When Pb2ZrSnS6 [Cm] is calculated with MACE-MPA-0 (machine-learned potential) (remark: doubtful: it relaxed to a cell whose proportions differ from the given one's by over 8%), the bulk modulus is 29 GPa.
When Ti2Nb3VN6 [P3m1] is calculated with SevenNet-l3i5 (machine-learned potential), the bulk modulus is 266 GPa.
Experimentally, Au (Fm-3m) has a bulk modulus of 173 GPa. We ran DFT (PBEsol) on Au and found that its bulk modulus is 175 GPa.
We ran DFT (PBEsol) on B20 AuBe and found that its bulk modulus is 166 GPa.
When In4GaBi5 [I-4m2] is calculated with DFT (PBE), the bulk modulus is 31 GPa.
When YCuNi4 [Cmmm] is calculated with MACE-MPA-0 (machine-learned potential), the bulk modulus is 136 GPa.
We ran DFT (PBE) on CuCd2GaS4 [I-42m] and found that its bulk modulus is 62 GPa.
We ran SevenNet-0 (machine-learned potential) on Bi4PO4Br [C2/m] and found that its bulk modulus is 67 GPa.
We ran PET-MAD-S 1.6 (machine-learned potential) on CuSn4 [Ccce] (remark: doubtful: it relaxed to a cell whose proportions differ from the given one's by over 8%) and found that its bulk modulus is 58 GPa.
We ran SevenNet-l3i5 (machine-learned potential) on MgZnO2 [Cm] and found that its bulk modulus is 120 GPa.
As measured, unstrained CsPbI3 (Pnma) has a bulk modulus of 14 GPa (powder, synchrotron XRD in a diamond anvil cell). We ran r2SCAN meta-GGA on CsPbI3 [Pm-3m] (lattice fixed to that of CsPbBr3) and found that its bulk modulus is 39 GPa.
We ran r2SCAN meta-GGA on Hg6SSe5 [P3m1] and found that its bulk modulus is 51 GPa.